Simulation summary

| Compound | Space group | System | Theory | Remark | Computed VBM–CBM gap [eV] | lab value |
|---|---|---|---|---|---|---|
| La4Y4Sc | I4/mmm | (001) surface, 5.1 Å film | hybrid DFT (HSE06) | - | 0.0 | - |
| RuCuZn$_2$(110) | Fm-3m | 8.3 Å thick layer | hybrid DFT (HSE06) | - | 0.0 | - |
| TaMo$_2$N$_3$(10-10) | P-31m | 12.9 Å thick layer | hybrid DFT (HSE06) | - | 0.0 | - |
| CuSbSe | Pmn21 | (100) surface, 3.8 Å film | hybrid DFT (HSE06) | - | 0.8 | - |
| Ga$_3$Al$_2$P$_2$Sb$_3$(11-20) | R3m | 8.3 Å thick layer | hybrid DFT (HSE06) | - | 1.4 | - |
| Zr$_5$C$_4$N | Immm | - | DFT (r2SCAN) | - | 0.0 | - |
| Nb$_5$Mo$_4$Ru | P4/mmm | - | DFT (r2SCAN) | - | 0.0 | - |
| Ca$_2$CuFeO$_3$S | - | (100)-oriented slab, approx. thickness 8 Å, Mn instead of the outermost Fe | hybrid DFT (HSE06) | doubtful | 1.1 | - |
| NbPd$_8$ | - | (100)-oriented slab, film thickness ~8 Å, {110}-oriented with respect to the parent cubic axes, Pt in place of the outermost Pd | hybrid DFT (HSE06) | - | 0.0 | - |
| Ti$_4$FeNi | - | (110)-oriented slab, approx. thickness 8 Å, Cr instead of the outermost Fe | DFT (r2SCAN) | - | 0.0 | - |
| Mg5Zr4 | - | (101) film, about 8 Å thick ({103} on the underlying tetragonal axes) | hybrid DFT (HSE06) | - | 0.0 | - |
| WMoGe$_4$ | - | (110)-oriented slab, approx. thickness 9 Å, Ta instead of the outermost Mo | hybrid DFT (HSE06) | - | 0.0 | - |
| CrN(110) | I4/m | 15.9 Å thick layer | DFT (r2SCAN) | - | 0.0 | - |
| Nb$_2$MoNi(110) | P4/mmm | 6.8 Å thick layer | HISS | - | 0.0 | - |
| BaTeS2 | P4mm | - | DFT-LDA | - | 0.0 | - |
| TiMnAl2 | P4/mmm | (110) surface, 7.8 Å film | DFT (PBEsol) | doubtful | 0.0 | - |
| MgYPd(001) | Pnma | 12.8 Å thick layer | hybrid DFT (HSE06) | - | 0.0 | - |
| YbB$_6$(110) | Pm-3m | 11.6 Å thick layer | hybrid DFT (HSE06) | 4f levels left out | 0.0 | bulk YbB6 (cubic hexaboride (CsCl-type arrangement), Pm-3m): band gap = 0.32 eV (single crystal, 30 K, ARPES with K-dosing and non-parabolic dispersion fits) |
| GaAl$_2$P$_3$(10-10) | P31m | 17.3 Å thick layer | hybrid DFT (HSE06) | - | 2.4 | - |
| GaAlAsSb(010) | Pmc2$_1$ | 14.4 Å thick layer | TASK | - | 1.0 | - |
| Tl$_2$HSBr(100) | P2$_1$/m | 6.0 Å thick layer | HSEsol | - | 2.9 | - |
| rhombohedral LaOF | - | - | CAM-B3LYP | - | 9.1 | - |
| Ge | P4$_3$2$_1$2 | - | DFT (PBEsol) | - | 0.4 | - |
| Ir$_2$RhAl$_8$ | - | (001)-oriented slab, roughly 11 angstroms thick, using the ordered phase's crystallographic axes | hybrid DFT (HSE06) | - | 0.0 | - |
| SrRuIrGa$_2$(100) | I-4m2 | 12.7 Å thick layer | HSE03 | - | 0.0 | - |
| RuTlOCl$_4$ | C2/m | isolated sheet, number of layers: 2 | hybrid DFT (HSE06) | - | 0.0 | - |
| Zr$_8$Cu(100) | I4/mmm | 9.5 Å thick layer | hybrid DFT (HSE06) | - | 0.0 | - |
| Hf$_2$CoSn(010) | P2$_1$/m | 5.4 Å thick layer | hybrid DFT (HSE06) | - | 0.0 | - |
| V3Mo2Rh | P4/mmm | (101) surface, 11.5 Å film | HISS | - | 0.0 | - |
| Hf$_2$ZnN | R-3m | - | vdW-DF3-opt1 | - | 0.0 | - |
| CaMgZn$_2$Al | I-4m2 | - | hybrid DFT (HSE06) | - | 0.0 | - |
| BaCu$_2$Al | - | (10-10)-oriented slab, ca. 7 Å thick, in the ordered crystal's own setting, outermost Cu sites occupied by Co | HSE12s | - | 0.0 | - |